First-principles data

formula	symmetry	method	result	experiment
Rb₂Tl₂GeO₄	P2₁/m, #11	r2SCAN+rVV10	calculated SOC-corrected minimum direct gap 2.07 eV	-
hexagonal K₂SiF₆	-	HSE06	calculated electronic band gap 9.97 eV	K2SiF6 (Fm-3m): optical gap = 9.6 eV (powder, 7.3 K, exciton peak in synchrotron VUV luminescence excitation spectrum)
Y₂ScIr₄Ga₃	P4̄m2, #115	r2SCAN	average net Bader charge per Y atom 1.84 e; average net Bader charge per Sc atom 1.54 e; average net Bader charge per Ir atom -1.51 e; average net Bader charge per Ga atom 0.27 e	-
Cu₂HgSiSe₃S	Cm, #8	r2SCAN	effective mass of electrons 0.12 m_0	-
YScI4	P2/m	r2SCAN+rVV10	volume 34.8 Å³ per atom	-
SrLa₂Ir	R3̄m, #166	r2SCAN	DOS at the Fermi level 0.79 per eV per atom	-
TaO2	I41/amd	r2SCAN	shortest Ta–O bond length 2.01 angstrom	-
AgGa₂Br₈	C2/m, #12	r2SCAN+rVV10	volume 32.2 Å³ per atom	-